formula & space group & functional & result & lab value \\
\hline
ZrHfSi$_2$O$_8$ & C222 & PBEsol & theoretical band gap E$_g$ 3.68 eV & - \\
cubic Al$_3$Ti & - & PBE & Poisson's ratio (Hill) 0.231; isotropic aggregate V$_P$ 7.654 km s⁻¹; polycrystalline transverse sound velocity 4.525 km s⁻¹; elastic-constant Debye temperature T$_D$ 595.4 K & Al3Ti (I4/mmm): Poisson's ratio 0.18; Al3Ti (I4/mmm): Debye temperature 681 K (single crystal, 295 K, from elastic constants, ultrasonic velocities) \\